Computed values

Compound, Space group, Case, Method, Result
ScHf6TiN10, P-1, -, DFT-r2SCAN, maximum on-site magnetic moment 0.35 μ_B; spontaneous magnetization 0.00 T; FM stabilisation energy against the most favourable competing order -25 meV per magnetic atom
weberite-type cadmium pyroantimonate, -, -, r²SCAN+rVV10, theoretical density 7.11 g/cm^3; cohesion energy 4.16 eV per atom
chalcopyrite lithium aluminum telluride, -, -, DFT-r2SCAN, net spin moment 0.0 μB/atom
W4Ge, P4/nmm, -, DFT-r2SCAN, formation enthalpy 0.0 eV per atom
KHf₄Nb₂N₉, "C2, no. 5", -, DFT-r2SCAN, shear modulus 40 GPa; E-modulus 103 GPa
CsLaTaNbO₇, "Cm, no. 8", -, DFT-r2SCAN, shear modulus 42 GPa; E-modulus 106 GPa
Pt₂Zn, "Pmma, no. 51", (201) slab, DFT-PBEsol, WF 5.2 eV
Cd₆Te₅S, "Cm, no. 8", -, r²SCAN+rVV10, shear modulus 14 GPa; E-modulus 38 GPa
Sr₂ZrSnSi₂O₁₀, "P1̄, no. 2", -, DFT-HSE06, formation enthalpy -2.9 eV per atom
Mo₂Pt, "P2₁/m, no. 11", -, DFT-r2SCAN, shear modulus 97 GPa; E-modulus 262 GPa
Li5AlO4, Pmmn, F on O's site, the study of a defect in HSE06 (on r²SCAN's structures), dopant donor level below the CBM (HSE06) 1.10 eV; HSE06 defect acceptor level above the VBM 5.68 eV; HSE06 depth of the defect's deepest level from the nearer band edge 1.10 eV
Sr₂ScHf₂ON₄, "R3m, no. 160", -, DFT-r2SCAN, bulk elastic modulus 174 GPa
RbSiH₂F₃, "R3m, no. 160", -, r²SCAN+rVV10, bulk elastic modulus 10 GPa
Mn₃Co₄Al, "I4/mmm, no. 139", -, DFT-r2SCAN, net spin moment 1.5 μB/atom
Y₄Pt₉Al₂₄, "P1̄, no. 2", (031̄) slab, DFT-r2SCAN, WF 4.4 eV
La₇Cu₆RhO₂₁, "R3̄, no. 148", -, DFT-r2SCAN, bulk elastic modulus 175 GPa
In₂Zr₉N₉, "I4/mmm, no. 139", -, DFT-r2SCAN, net spin moment 0.0 μB/atom
chalcopyrite CdSiAs2, I-42d, (103) surface, DFT-r2SCAN, surface energy per unit area 0.8 J m⁻²
monticellite (CaMgSiO4), Pnma, -, "PBEsol ΔSCF, scaled to measurement", estimated lowest 4f→5d absorption energy of Ce³⁺ 3.42 eV
CdAl₂SnAs₄, "I4̄, no. 82", -, r²SCAN+rVV10, volume 25 A^3/atom
Mo₃Sb₄Te₃, "Im3̄m, no. 229", -, r²SCAN+rVV10, bulk elastic modulus 114 GPa
Ti4B2O11, P2/c, -, DFT-r2SCAN, net spin moment 0.0 μB/atom
MgTi3N4, Pm-3m, interstitial H, DFT-r2SCAN, single-atom hydrogen binding energy in the host -1.80 eV; ΔV on adding one H atom 4.2 Å3; total magnetic moment of the cell with one extra H atom relative to the pristine cell 0.00 μ_B
Sc4MgRu6As6, Im-3m, (110) surface, DFT-r2SCAN, surface energy per unit area 1.7 J m⁻²